We ran SevenNet-l3i5 (machine-learned potential) on Sr2NiCuSb2 (space group P-6m2) (remark: without LO-TO splitting) and found that its highest-frequency Γ mode without LO–TO splitting is 168 cm-1.

We ran HISS+SOC on SrRhSi (space group P4/nmm) (same cell size and shape as SrCoSi) and found that its calculated bandgap is 0.00 eV.

When BaFeO3 (space group Pm-3m) ((001) plane strained biaxially by -2.25%) is calculated with PBEsol+SOC, the average DOS within approximately ±0.2 eV of the Fermi level is 0.232 states/eV per atom, the maximum site-projected spin moment is 2.749 Bohr magnetons and the maximum on-site orbital magnetic moment (absolute value) is 0.023 Bohr magnetons.

We ran r2SCAN+D3(BJ)-ATM on Zr3S5Te (space group P3m1) (P = 6 GPa) and found that its cell volume per atom is 21.4 Å3/atom.

We ran PBEsol on AgAlO2 (space group Pna2_1) ((001) plane strained biaxially by -3.6%) and found that its lowest optical-branch frequency at the BZ center (negative for an imaginary mode) is 53.58 cm-1.

When Ca2ZnPtN (space group P4/mmm) is calculated with r2SCAN, the lowest optical-branch frequency at the BZ center (negative for an imaginary mode) is 24.91 cm-1.

We ran MEAM (force field) on PtNi5 (space group P-6m2) ((0001) plane strained biaxially by +1.5%) and found that its cell volume per atom is 12.1 Å3/atom.

When Rh2CuAl (space group P4/mmm) is calculated with SevenNet-l3i5 (machine-learned potential), the polycrystalline shear modulus in the Voigt-Reuss-Hill approximation is 75.62 GPa, the isotropic Young's modulus in the Voigt–Reuss–Hill (VRH) scheme is 199.0 GPa, the C11 is 318.3 GPa, the C12 is 85.86 GPa, the C13 is 153.6 GPa and the C33 is 208.8 GPa.

We ran WC on In4Co (space group I4/mmm) and found that its average DOS within approximately ±0.2 eV of the Fermi level is 0.650 states/eV per atom.

We ran HSE06 on FePdP (space group P4/nmm) (remark: doubtful) and found that its cell volume per atom is 13.2 Å3/atom.

We ran r2SCAN on AgBi3S6 (space group P-1) (uniaxial strain ε = -0.8% along [010]) and found that its cell parameter a is 4.250 angstrom, its unit-cell edge length b is 6.897 angstrom, its lattice constant c is 8.794 angstrom, its ρ is 6.210 g/cm³, its average nearest-neighbor distance is 2.577 angstrom and its minimum distance from S to its nearest neighbors is 2.395 angstrom.

We ran PBEsol+D3(BJ) on ZnSiN2 (space group I-42d) (at 1.5 GPa) and found that its calculated bandgap is 3.23 eV.

When NaLiPdF6 (space group P312) is calculated with HSE06 (remark: doubtful), the electron effective mass is 3.76 m0.

We ran HSE06 on TaAu3Al2 (space group P4/mmm) and found that its average DOS within approximately ±0.2 eV of the Fermi level is 0.287 states/eV per atom.

We ran HSE06+D3(BJ) on ordered In0.5Ga0.5S0.75Te0.25 (space group Cm) and found that its B_0 is 36 GPa.

When MgZrIrIn (space group F-43m) (uniaxial strain ε = -1.5% along [110]) is calculated with r2SCAN (remark: without LO-TO splitting), the highest-frequency Γ mode without LO–TO splitting is 298 cm-1.

When TaP (space group P-62m) is calculated with HSE06, the calculated bandgap is 0.00 eV. Measurements on TaP (I41md) find a band gap of 0 eV (metallic, no gap).

We ran vdW-DF-cx on V4Ta (space group R-3m) and found that its cell volume per atom is 14.1 Å3/atom.

When TaNbRuCu (space group P2/m) is calculated with r2SCAN+rVV10, the average DOS within approximately ±0.2 eV of the Fermi level is 0.685 states/eV per atom and the ⟨v_F⟩ is 4.925 10⁵ m/s.

We ran HSE06 on Mg3Zn3Te5Se (space group Cm) and found that its calculated minimum direct band gap is 2.035 eV.

When WRh3 (space group P6_3/mmc) is calculated with r2SCAN (remark: doubtful), the average DOS within approximately ±0.2 eV of the Fermi level is 0.734 states/eV per atom.

When Mg3GeTe4 (space group I-42m) is calculated with TM, the hole effective mass m_h* harmonically averaged over directions is 0.643 m0.

We ran LDA on VN2F4 (space group P-1) and found that its lowest optical-branch frequency at the BZ center (negative for an imaginary mode) is 47.55 cm-1.

When Zn2AuCu (space group P4/mmm) is calculated with PBEsol, the formation enthalpy is -0.16 eV per atom.

We ran vdW-DF-cx on In5PSb4 (space group I-4) and found that its formation enthalpy is -0.07 eV per atom.

When Li3BiS4 (space group I-42m) is calculated with r2SCAN+SOC, the hole effective mass m_h* harmonically averaged over directions is 0.667 m0.

When ordered ZnS0.6Te0.2Se0.2 (space group P1) is calculated with PBEsol, the longitudinal sound velocity v_l (polycrystalline) is 4.738 km s⁻¹, the speed of sound (shear waves, polycrystal) is 2.513 km s⁻¹ and the Debye temperature from elastic constants is 301.4 K.

When Cu2InSb2 (space group P-3m1) is calculated with r2SCAN, the ρ is 7.273 g/cm³, the average nearest-neighbor distance is 2.662 angstrom, the cell parameter a is 4.067 angstrom, the lattice constant c is 7.739 angstrom and the Cu-site bond length averaged over the 7 nearest neighbours is 2.658 angstrom.

When Ruddlesden-Popper Ba2SnO4 is calculated with PBE0, the calculated bandgap is 5.18 eV.

We ran r2SCAN on La2YO3 (space group P-3m1) (-1.2% biaxial strain in the (0001) plane) and found that its lowest optical-branch frequency at the BZ center (negative for an imaginary mode) is 100.9 cm-1.

When ordered TiPtGe0.5Si0.5 (space group R3m) is calculated with LDA, the C13 is 120.5 GPa, the C33 is 307.8 GPa, the C44 is 62.93 GPa, the Poisson's ratio (Voigt–Reuss–Hill average) is 0.328, the longitudinal sound velocity v_l (polycrystalline) is 5.323 km s⁻¹ and the speed of sound (shear waves, polycrystal) is 2.693 km s⁻¹.

When ThNBr (space group P4/nmm) is calculated with r2SCAN, the cell parameter a is 4.072 angstrom, the lattice constant c is 8.142 angstrom, the ρ is 8.021 g/cm³, the average nearest-neighbor distance is 2.676 angstrom and the average nearest-neighbor distance around Br (CN = 13) is 3.576 angstrom. Experiment gives it a = 4.11, c = 7.468 Å (PbFCl type).